Computed values

crystal, symmetry, system, method, remark, result, lab value
PtSbSe, Pmn21, "(010) surface, 20.7 Å film", r²SCAN, -, surface energy per unit area 1.28 J/m², -
Pd8Zn2P, "P4/mmm, No. 123", "Al at the Zn position, 1 out of 8", PET-OMAD-S (machine-learned potential), -, ΔE_sub -1.34 eV, -
Ag2CdSiSe4, "I-42m, No. 121", "Pt at the Ag position, 1 out of 8", r²SCAN, -, unit cell dimension a 5.830 angstrom; unit cell dimension c 11.98 angstrom; ⟨d⟩ from the doped site to its 4 NNs 2.493 angstrom; relative variation of the volume per atom -1.038 %, -
NaBeP, "P4/nmm, No. 129", "(100) surface plane, 7.5 Å thick film", WC, -, electron affinity (EA) 2.40 eV, -
Si3C2Ge, "P1, No. 1", "P at the Si position (site 1 of 6), 1 out of 12", PET-OMat-S (machine-learned potential), -, ΔE_sub 1.34 eV, -
Mg15Sb, "P-6m2, No. 187", "neutral Mg vacancy defect (site 2 of 5), 48-atom supercell, Sb-rich conditions", r²SCAN, -, E_form 0.96 eV, -
KOsOBr4, "C2/m, No. 12", "free-standing 2D crystal, 1-layer-thick film", r2SCAN+rVV10, doubtful, net spin moment 0.00 μ_B/atom, -
ZrIr3B4, "P6_3/m, No. 176", "C at the B position (6-fold site), 1 out of 16", r2SCAN+D3(BJ), -, ΔE_sub 2.61 eV, -
LaV2Si2C, "P4/mmm, No. 123", -, OFR2, -, DOS near EF (about ±0.4 eV) 0.647 states/eV per atom, -
W5Mo4, "C2/m, No. 12", "(100) surface plane, 14.1 Å thick film", PET-OMAD-S (machine-learned potential), -, surface energy per unit area 4.05 J/m², -
Mg4IrZn, "I4/m, No. 87", "Rh at the Ir position, 1 out of 10", r2SCAN+rVV10, -, ΔE_sub -0.09 eV, -
HfZr2Se3S3, Cm, -, r2SCAN-L, -, hole effective mass (harmonic mean over directions) 0.329 m₀, -
Hf3Zr4TiN8, "P3m1, No. 156", -, OFR2, -, DOS near EF (about ±0.4 eV) 0.279 states/eV per atom, -
MnGe2Cl6, "C2/m, No. 12", "neutral interstitial H, 27-site supercell", HSE, -, theoretical widest DOS gap near the Fermi level EF 3.199 eV; theoretical energy separation between the highest filled and lowest empty states 3.199 eV; total magnetic moment per cell 14 μ_B; maximum site-projected spin moment 4.559 μ_B, -
GeSeTe, Pmm2, "sheet, 2 layers", HSE06+D3(BJ), -, theoretical band gap 0.00 eV, -
Sc3Sb2S, "P-3m1, No. 164", "neutral Sb vacancy defect, 24-site supercell", AM05, -, DOS near EF (about ±0.4 eV) 0.479 states/eV per atom, -
Ca2PtGe2, C2/m, "Sb substituting for Ge (4-fold site), 1 in 12", PET-MAD-S 1.6 (machine-learned potential), -, ΔE_sub -0.33 eV, -
Y4TeSSe4, "Cm, No. 8", -, DFT-LDA, -, theoretical band gap 0.75 eV, -
Pb4Ti2ZrSnO12, Fmm2, -, r²SCAN, doubtful, hole effective mass (harmonic mean over directions) 0.605 m₀, -
In3GaAsSb3, "R3m, No. 160", "(11-20) surface plane, 8.9 Å thick film", SevenNet-l3i5 (machine-learned potential), -, surface energy per unit area 0.30 J/m², -
Y2SiSe, "R-3m, No. 166", "(11-20) surface plane, 10.1 Å thick film", mBEEF, -, DOS near EF (about ±0.2 eV) 0.485 states/eV per atom, -
Co3Al4, "R-3m, No. 166", -, HSE03, -, DOS near EF (about ±0.2 eV) 0.562 states/eV per atom, -
NaSr2Ta3O9, P-3m1, "neutral O vacancy (5-fold site), 30-atom cell", GGA-PBEsol, -, DOS near EF (about ±0.4 eV) 0.262 states/eV per atom, -
Ba2ZrSnO6, "P4/mmm, No. 123", -, r2SCAN+D3(BJ)-ATM, -, theoretical widest DOS gap near the Fermi level EF 3.988 eV; theoretical energy separation between the highest filled and lowest empty states 3.988 eV, "BaZr0.5Sn0.5O3 (alloy, Pm-3m): band gap 4.2 eV (UV-vis diffuse reflectance at room temperature)"